crystal  space group  system  method  remark  result  lab value
hexagonal WMoO2S2  P-6m2, No. 187  -1% (0001) biaxial strain  PBE+D3(BJ)  -  lattice strain perpendicular to the (0001) planes 0.468 %  -
trigonal ordered In0.25Ga0.75Se  P3m1, No. 156  -  optB88-vdW  -  calculated E_g^dir 0.482 eV  -
monoclinic HfSnS4  Pc, No. 7  -  SCAN  doubtful: it includes the strain energy of another functional's geometry  heat of formation -0.93 eV per atom  -
V4HCl  P-1  -  DFT-PBE  -  heat of formation 0.07 eV per atom  -
trigonal Rb4TiPtBr12  P-3m1, No. 164  +0.8% (0001) biaxial strain  CHGNet 0.3.0+D3(BJ) (machine-learned potential)  -  atomic volume 30.9 Å3/atom  -
hexagonal Ni2SbTe2  P63/mmc, No. 194  -  DFT (LDA)  -  calculated band gap 0.00 eV  -
Ru5Ir  R32  -2% uniaxial strain along [11-20]  vdW-DF-C09  -  N(E) within ~0.2 eV of E_F 0.825 states/eV per atom; strain energy E_s 9.090 meV per atom; uniaxial stress (tension positive) -11.19 GPa  -
tetragonal VN  P4/nmm, No. 129  P = 4 GPa  LDA (VWN)  -  electronic DOS g(E_F) 0.771 states/eV per atom; average band velocity magnitude at E_F 4.538 10⁵ m/s  -
rhombohedral In2GaAlO6  R3, No. 146  -  DFT (LDA)  -  atomic volume 10.6 Å3/atom  -
WC-type MoC  -  -  DFT-PBEsol  -  ρ_calc 8.841 g/cm³; average nearest-neighbor distance ⟨d_NN⟩ 2.179 Å; lattice parameter a 2.890 Å; c 2.804 Å; mean bond length between the C site and its 6 nearest neighbours 2.179 Å  density 8.774 g/cm³ (WC type, 298 K, theoretical, from lattice constants), a = 2.9 Å (γ, hexagonal)
monoclinic Rb3Cr2O2F7  C2/c, No. 15  -  PBE+U  -  magnetic moment 0.29 μB per atom  -
Fe5B2Ge  I4/mcm  -  DFT-PBE  -  heat of formation -0.24 eV per atom  -
monoclinic ordered Ge0.5Si0.5O2  P21, No. 4  -  DFT-PBEsol  -  lattice parameter a 4.994 Å; unit cell dimension b 5.033 Å; c 7.034 Å; ρ_calc 3.094 g/cm³; average nearest-neighbor distance ⟨d_NN⟩ 1.665 Å; interaxial angle β in the conventional cell 90.23 °  -
trigonal Cd2HgS2Se  P3m1, No. 156  -  DFT-HSE06  -  calculated band gap 0.86 eV  -
rock-salt AgBr  -  -1% (111) biaxial strain  DFT-r2SCAN  without LO-TO splitting  highest phonon wavenumber at q = 0 (without LO–TO splitting) 88 cm-1  unstrained AgBr (Fm-3m): highest zone-centre phonon 85 cm⁻¹ (25 K, far-infrared reflection)
rhombohedral Ru2CoNiAl4  R-3m, No. 166  under uniaxial strain of +1.2% in the [0001] direction  DFT-PBEsol  -  N(E) within ~0.2 eV of E_F 0.221 states/eV per atom  -
tetragonal CuZn2GaS4  I-42m, No. 121  under uniaxial strain of -1.5% in the [001] direction  DFT (LDA)  -  atomic volume 18.2 Å3/atom  unstrained CuZn2GaS4 (I-42m): volume 19.03 Å³/atom (299 K, diffraction)
NbO2  -  2D sheet  DFT-r2SCAN  -  E_vac − E_F 7.14 eV  -
VCuI2H  P2/m  on the lattice of VCuI2F  DFT-r2SCAN  -  largest on-site spin moment 2.058 Bohr magnetons  -
cubic HfO2  Fm-3m  at 12 GPa  DFT-PBEsol  -  lowest zone-center optical phonon frequency (negative if imaginary) 279.5 cm-1; mean electronic dielectric constant ε_∞ 5.211  HfO2 (phase not stated) at ambient pressure: electronic permittivity 4 (from refractive index squared)
tetragonal BiO2  P42/mnm, No. 136  -  WC  -  N(E) within ~0.2 eV of E_F 0.382 states/eV per atom  -
Zr3N4  I-43d  -  DFT-PBE  doubtful: it includes the strain energy of another functional's geometry  heat of formation -1.36 eV per atom  -
tetragonal Ba2ZrRuO6  P4/mmm, No. 123  -  r²SCAN+rVV10  -  magnetic moment 0.22 μB per atom  -
tetragonal PbSrGe2O6  P4/mmm, No. 123  -  DFT-PBE  -  elastic constant C44 134.6 GPa  -
orthorhombic ordered Mg0.5Zn0.5O  Pmmn, No. 59  under uniaxial strain of +1.2% in the [001] direction  DFT-r2SCAN  -  atomic volume 9.6 Å3/atom  -
TiO2(B)  C2/m  -  GFN1-xTB (tight binding)  doubtful  harmonic mean of the directional hole effective masses 3.043 mₑ  TiO2 (anatase, I41/amd): hole mass 0.8 m_e
NiAg  R-3m  at 1.5 GPa  AM05  -  average band velocity magnitude at E_F 3.228 10⁵ m/s; largest on-site spin moment 0.284 Bohr magnetons  -
tetragonal Pb2TiSnO6  P4/mmm, No. 123  -  mBJ  doubtful  harmonic mean of the directional hole effective masses 0.634 mₑ  -
orthorhombic ordered Ta0.5Nb0.5C  Ama2, No. 40  -  DFT-PBE  -  ρ_calc 10.66 g/cm³; average nearest-neighbor distance ⟨d_NN⟩ 2.270 Å; lattice parameter a 5.747 Å; unit cell dimension b 6.106 Å; c 10.57 Å  -
tetragonal RbBr2F  P4/mmm, No. 123  -  DFT-PBEsol  -  ρ_calc 3.744 g/cm³; average nearest-neighbor distance ⟨d_NN⟩ 2.503 Å; lattice parameter a 4.024 Å; c 7.237 Å; mean bond length between the F site and its 2 nearest neighbours 2.435 Å  -
monoclinic ScNbNi2  Pm, No. 6  -  PET-OMat-S (machine-learned potential)  -  lowest zone-center optical phonon frequency (negative if imaginary) 144.6 cm-1  -
trigonal GaAlNAs  P3m1, No. 156  cell parameters taken from GaAlNP  DFT-PBEsol  doubtful  N(E) within ~0.2 eV of E_F 0.125 states/eV per atom  -